First-principles data

Within r²SCAN, Mn₂FeIr₂CoGa₂ [P-4m2, #115] is found to have a net moment of 1.42 μB/atom.

VCu₃ [P6₃/mmc, #194] was studied in PBEsol (remark: not the ground state), where its net moment equals 0.39 μB/atom.

Within WC, CuMnGaS₃ [P1, #1] (90° spiral magnetic order) is found to have a net moment of 0.00 μB/atom.

Within LDA, Hf₂TiCrN₄ [Pmm2, #25] (biaxially strained by +0.8% in the (100) plane) is found to have a net moment of 0.24 μB/atom.

RuNi₂Ga [P4/mmm, #123] was studied in HSE06 (remark: doubtful), where its net moment equals 0.69 μB/atom.

Within HSE06, NiWO₄ [P2/c, #13] (ε_[010] = +1.5%, uniaxial) is found to have a net moment of 0.33 μB/atom.

V2FeNi3 [P4/mmm] (on the lattice of Mn2FeNi3) was studied in LDA, where its net moment equals 0.45 μB/atom.

Co₇In [Fm-3m, #225] was studied in PBEsol, where its net moment equals 1.28 μB/atom.

Within MS0, Ni5Au [P4/mmm] is found to have a net moment of 0.60 μB/atom.

CeSi [Pnma] (-1.6% uniaxial strain along [010]) was studied in PBEsol, where its net moment equals 0.23 μB/atom. As measured, unstrained CeSi (orthorhombic FeB-type, Pnma) has a saturation moment per atom of 0.875 μB (single crystal).

MoPO₅ [C2/c, #15] (under 8 GPa) was studied in r²SCAN, where its net moment equals 0.14 μB/atom.

Within PBEsol, CoPd₃ [R-3m, #166] (under 10 GPa) is found to have a net moment of 0.72 μB/atom. When CoPd3 (phase not stated) at ambient pressure is measured, the saturation moment per atom is 0.84 μB.